DFT results

DFT-PBEsol gives a (111)-cut slab of AgAl3 (~9 Å thick) a unit cell dimension a of 5.705 Å, an avg. NN distance r_NN of 2.825 Å and a thickness excluding van der Waals radii of 7.146 Å.

hybrid DFT (HSE06) gives the B1 RbCl (001) surface (film thickness 13.1 Å) a calculated bandgap of 6.0 eV. Measurements on bulk RbCl (NaCl type, Fm-3m) find a band gap of 8.2 eV.

RPBE gives the Al2VSc (110) surface [Pmmm, #47] (film thickness 4.6 Å) (remark: doubtful: it includes the strain energy of another functional's geometry) an E_surf of 1.2 J m-2.

DFT (r2SCAN) predicts that the NbTaP2 (010) surface [Pmm2, #25] (film thickness 11.6 Å) has a mean density of states in a window of roughly ±0.2 eV centred on E_F of 0.420 states/eV per atom.

DFT-PBEsol predicts that the EuS (001) surface [Fm-3m, #225] (film thickness 8.6 Å) has a max. atomic spin moment m_s of 6.585 μ_B.

SevenNet-0+D3(BJ) (machine-learned potential) gives a neutral O vacancy in CeLi8O6 [R-3, #148] (30-atom simulation cell, with respect to the elemental phases) a ΔE_f of 6.2 eV.

DFT-PBEsol gives a neutral W vacancy (site 2 of 2) in MgZnW2O8 [P2] (24-atom cell) a total magnetic moment per cell of 6 μ_B and a max. atomic spin moment m_s of 0.975 μ_B.

WC predicts that the TiWO4 (100) surface [Pmma, #51] (film thickness 5.9 Å) has a calculated bandgap of 0.0 eV.

DFT (LDA) predicts that the ThCr2Si2-type Pd2LaAs2 (100) surface (film thickness 10.6 Å) has an E_vac − E_F of 4.2 eV.

PBE+D3 gives the (11-20) surface of MgHgZn3S5 [R3m] (5.8 Å film) an electron affinity χ of 3.4 eV.

PW91 predicts that the (11-20) surface of InGaN2 [R3m] (8.5 Å film) has an electron affinity χ of 4.5 eV.

revTPSS gives zinc-blende InN a volume per atom of 16 Å³/atom. When InN (P63mc) is measured, the volume is 15.39 Å³/atom (diffraction).

DFT-PBEsol predicts that RuCuAl4 [I422] (remark: without LO-TO splitting) has a highest-frequency Γ mode without LO–TO splitting of 367 cm-1.

DFT (r2SCAN) gives the RuNbSb half-Heusler (110) surface (film thickness 4.4 Å) an avg. NN distance r_NN of 2.448 Å, a film thickness t from the outermost nuclear positions of 2.676 Å and a shortest interatomic distance of 2.327 Å.

DFT (r2SCAN) predicts that neutral As on the Sb site in In4PAs2Sb [P3m1, #156] (supercell size: 32 atoms) has a mean outward relaxation of the nearest neighbours around the defect of -0.120 Å and a maximum host-atom displacement of 0.163 Å.

PET-OMat-S (machine-learned potential) gives PtWTa2SiGe3 [Pm, #6] (remark: doubtful: the cell and its end members may not have kept one structure) an enthalpy of mixing ΔH_mix from the Pm end members Ta2WPtSi4 and Ta2WPtGe4 of 0.975 meV atom⁻¹.